At the r2SCAN+rVV10 level, CdHg2SeS2 in Cmc21, No. 36 shows a gap slope with pressure of 27.7 meV/GPa, a calculated gap slope with log volume of -1.63 eV, a calculated least direct gap slope with log volume of -1.63 eV and a hydrostatic bulk modulus of 58.8 GPa.
According to r2SCAN+rVV10, ZnCd2Hg2Se5 in I-4m2, No. 119 has a gap slope with pressure of 31.5 meV/GPa, a calculated gap slope with log volume of -1.77 eV, a calculated least direct gap slope with log volume of -1.77 eV and a hydrostatic bulk modulus of 56.2 GPa.
At the r2SCAN+U level, MoTiZrO6 in Pc, No. 7 shows a gap slope with pressure of -8.9 meV/GPa, a calculated gap slope with log volume of 1.97 eV, a calculated least direct gap slope with log volume of 1.97 eV, a log moment slope with log volume of 0.24 and a hydrostatic bulk modulus of 221 GPa.
At the r2SCAN+U level, Mn2O4B in P21/c, No. 14 shows a gap slope with pressure of -10.8 meV/GPa, a calculated gap slope with log volume of 1.46 eV, a calculated least direct gap slope with log volume of 1.45 eV, a log moment slope with log volume of 0.13 and a hydrostatic bulk modulus of 134 GPa.
According to r2SCAN+rVV10, C16H11N3 in P-1 has a gap slope with pressure of -138 meV/GPa, a calculated gap slope with log volume of 1.60 eV, a calculated least direct gap slope with log volume of 1.57 eV and a hydrostatic bulk modulus of 11.6 GPa.
At the r2SCAN+U level, CoMgBaF6 in C2/c, No. 15 shows a gap slope with pressure of -10.5 meV/GPa, a calculated gap slope with log volume of 0.69 eV, a calculated least direct gap slope with log volume of 0.72 eV, a log moment slope with log volume of -0.01 and a hydrostatic bulk modulus of 65.8 GPa.
At the r2SCAN+rVV10 level, Bi2S3 in R-3c shows a gap slope with pressure of -45.5 meV/GPa, a calculated gap slope with log volume of 2.65 eV, a calculated least direct gap slope with log volume of 1.87 eV and a hydrostatic bulk modulus of 58.2 GPa. In the lab, Bi2S3 (Pnma) shows a bulk modulus of 36.6 GPa (pressure-volume equation of state).
At the r2SCAN+rVV10 level, AlS in R-3m, No. 166 shows a gap slope with pressure of -176 meV/GPa, a calculated gap slope with log volume of 5.09 eV, a calculated least direct gap slope with log volume of 0.97 eV and a hydrostatic bulk modulus of 29.0 GPa.
According to DFT (r2SCAN), Na2BaMgP2O8 in P-3, No. 147 has a gap slope with pressure of 87.6 meV/GPa, a calculated gap slope with log volume of -7.58 eV, a calculated least direct gap slope with log volume of -7.90 eV and a hydrostatic bulk modulus of 86.6 GPa.
According to DFT (r2SCAN), CaSb2O4 in P42/mbc, No. 135 has a gap slope with pressure of 14.9 meV/GPa, a calculated gap slope with log volume of -0.60 eV, a calculated least direct gap slope with log volume of -0.60 eV and a hydrostatic bulk modulus of 39.9 GPa.
At the r2SCAN+rVV10 level, 2H-WSe2 in P63/mmc, No. 194 shows a gap slope with pressure of -90.2 meV/GPa, a calculated gap slope with log volume of 3.52 eV, a calculated least direct gap slope with log volume of -0.71 eV and a hydrostatic bulk modulus of 39.0 GPa. Experiment gives WSe2 (P63/mmc) a bulk modulus of 72 GPa.
At the r2SCAN+rVV10 level, TlK4I5 in I4/m, No. 87 shows a gap slope with pressure of -81.3 meV/GPa, a calculated gap slope with log volume of 1.21 eV, a calculated least direct gap slope with log volume of 1.17 eV and a hydrostatic bulk modulus of 14.9 GPa.
According to r2SCAN+rVV10, Sn2Sb2Te5 in P-3m1, No. 164 has a gap slope with pressure of -146 meV/GPa, a calculated gap slope with log volume of 4.99 eV, a calculated least direct gap slope with log volume of 4.49 eV and a hydrostatic bulk modulus of 34.2 GPa.
At the DFT (r2SCAN) level, GaY3O6 in Cmc21, No. 36 shows a gap slope with pressure of 23.2 meV/GPa, a calculated gap slope with log volume of -3.47 eV, a calculated least direct gap slope with log volume of -3.89 eV and a hydrostatic bulk modulus of 149 GPa.
At the DFT (r2SCAN) level, AlYO3 in Cmcm, No. 63 shows a gap slope with pressure of 10.9 meV/GPa, a calculated gap slope with log volume of -1.27 eV, a calculated least direct gap slope with log volume of -1.27 eV and a hydrostatic bulk modulus of 117 GPa. In experiments on AlYO3 (Pnma), the bulk modulus is 200.4 GPa.
According to r2SCAN+U+rVV10, Rb3Mo2Br9 in P63/mmc has a gap slope with pressure of -79.4 meV/GPa, a calculated gap slope with log volume of 1.29 eV, a calculated least direct gap slope with log volume of 1.30 eV, a log moment slope with log volume of 0.12 and a hydrostatic bulk modulus of 16.3 GPa.
According to DFT (r2SCAN), Bi2Sn2Mg7 in Cmmm, No. 65 has a gap slope with pressure of -53.3 meV/GPa, a calculated gap slope with log volume of 1.79 eV, a calculated least direct gap slope with log volume of 0.81 eV and a hydrostatic bulk modulus of 33.6 GPa.
At the r2SCAN+rVV10 level, C6H6IN in P32, No. 145 shows a gap slope with pressure of -207 meV/GPa, a calculated gap slope with log volume of 2.29 eV, a calculated least direct gap slope with log volume of 1.05 eV and a hydrostatic bulk modulus of 11.1 GPa.
According to DFT (r2SCAN), AlScF6 in R-3, No. 148 has a gap slope with pressure of 187 meV/GPa, a calculated gap slope with log volume of -3.05 eV, a calculated least direct gap slope with log volume of -3.11 eV and a hydrostatic bulk modulus of 16.3 GPa.
At the DFT (r2SCAN) level, LaAlB2O6 in R-3, No. 148 shows a gap slope with pressure of 37.7 meV/GPa, a calculated gap slope with log volume of -5.79 eV, a calculated least direct gap slope with log volume of -5.06 eV and a hydrostatic bulk modulus of 154 GPa.
According to r2SCAN+rVV10, C7H10N2 in P21/c, No. 14 has a gap slope with pressure of -80.6 meV/GPa, a calculated gap slope with log volume of 0.95 eV, a calculated least direct gap slope with log volume of 0.89 eV and a hydrostatic bulk modulus of 11.8 GPa.
At the r2SCAN+rVV10 level, BeCs2Cl4 in Pnma, No. 62 shows a gap slope with pressure of 216 meV/GPa, a calculated gap slope with log volume of -3.89 eV, a calculated least direct gap slope with log volume of -3.65 eV and a hydrostatic bulk modulus of 18.0 GPa.
At the DFT (r2SCAN) level, Na2Cu3Ge4O12 in P-1 shows a gap slope with pressure of 3.8 meV/GPa, a calculated gap slope with log volume of -0.20 eV, a calculated least direct gap slope with log volume of -1.63 eV, a log moment slope with log volume of -0.01 and a hydrostatic bulk modulus of 52.1 GPa.
At the r2SCAN+rVV10 level, Ba3OS2 in P-3m1, No. 164 shows a gap slope with pressure of -27.4 meV/GPa, a calculated gap slope with log volume of 1.45 eV, a calculated least direct gap slope with log volume of 1.90 eV and a hydrostatic bulk modulus of 53.0 GPa.
At the r2SCAN+rVV10 level, C6H12BNO6 in C2221, No. 20 shows a gap slope with pressure of -22.8 meV/GPa, a calculated gap slope with log volume of 0.41 eV, a calculated least direct gap slope with log volume of 0.41 eV and a hydrostatic bulk modulus of 17.8 GPa.
At the r2SCAN+U level, fresnoite-type VBa2Si2O8 shows a gap slope with pressure of 0.9 meV/GPa, a calculated gap slope with log volume of -0.07 eV, a calculated least direct gap slope with log volume of 0.03 eV, a log moment slope with log volume of 0.20 and a hydrostatic bulk modulus of 83.2 GPa.
According to r2SCAN+rVV10, PtN2S2 in C2/m, No. 12 has a gap slope with pressure of -68.2 meV/GPa, a calculated gap slope with log volume of 0.97 eV, a calculated least direct gap slope with log volume of 0.32 eV and a hydrostatic bulk modulus of 14.3 GPa.
According to DFT (r2SCAN), GaInZn3O6 in R3m, No. 160 has a gap slope with pressure of 17.0 meV/GPa, a calculated gap slope with log volume of -2.85 eV, a calculated least direct gap slope with log volume of -2.85 eV and a hydrostatic bulk modulus of 168 GPa.
According to r2SCAN+rVV10, SnZrS3 in P21/m, No. 11 has a gap slope with pressure of -130 meV/GPa, a calculated gap slope with log volume of 3.83 eV, a calculated least direct gap slope with log volume of 2.95 eV and a hydrostatic bulk modulus of 29.5 GPa.
At the DFT (r2SCAN) level, Zn4RhY in F-43m, No. 216 shows a gap slope with pressure of 13.3 meV/GPa, a calculated gap slope with log volume of -1.60 eV, a calculated least direct gap slope with log volume of -1.63 eV and a hydrostatic bulk modulus of 120 GPa.
According to DFT (r2SCAN), Li6NdB3O9 in P21/c, No. 14 (remark: 4f levels left out) has a gap slope with pressure of 45.3 meV/GPa, a calculated gap slope with log volume of -3.56 eV, a calculated least direct gap slope with log volume of -3.56 eV and a hydrostatic bulk modulus of 78.6 GPa.
At the DFT (r2SCAN) level, Cu3LaS3 in P-31m, No. 162 shows a gap slope with pressure of -10.2 meV/GPa, a calculated gap slope with log volume of 0.83 eV, a calculated least direct gap slope with log volume of -1.30 eV and a hydrostatic bulk modulus of 81.2 GPa.